Simulation summary

We ran GGA-PBEsol on zinc telluride (P6₃mc, hexagonal) and found that its calculated VBM–CBM gap is 1.24 eV. Experimentally, ZnTe (F-43m) has a band gap of 2.3 eV (bulk).
We ran HSE on ilmenite-type MnNiO₃ (R3̄, rhombohedral) (remark: not the ground state) and found that its calculated VBM–CBM gap is 2.52 eV. In the lab, MnNiO3 (rhombohedral, R-3) shows a band gap of 2.2 eV (nanostructure, UV-visible absorption).
When La₂Ag₃Ni₃Al₄ (Amm2, orthorhombic) is calculated with vdW-DF-C09, the calculated VBM–CBM gap is 0.00 eV.
We ran GLLB-SC on ordered Ga₀.₂₅Al₀.₇₅Sb₀.₅As₀.₅ (Pm, monoclinic) (-1% uniaxial strain along [010]) and found that its calculated VBM–CBM gap is 0.79 eV.
We ran HSE03 on LiBiHf₂O₆ (P4/mmm, tetragonal) and found that its calculated VBM–CBM gap is 2.93 eV.
We ran r2SCAN+rVV10 on β-quartz silica (-3% biaxial strain in the (0001) plane) and found that its calculated VBM–CBM gap is 6.05 eV. In the lab, unstrained SiO2 (quartz, P3121) shows a band gap of 9.0 eV (approximate).
We ran GGA-PBEsol on Ga₃P₂As (P4̄m2, tetragonal) (+2.25% uniaxial strain along [100], other dimensions held) and found that its calculated VBM–CBM gap is 1.01 eV.
We ran GGA-PBE on ordered PbS₀.₇₅Se₀.₂₅ (R3̄m, rhombohedral) (at 1.5 GPa) and found that its calculated VBM–CBM gap is 0.38 eV.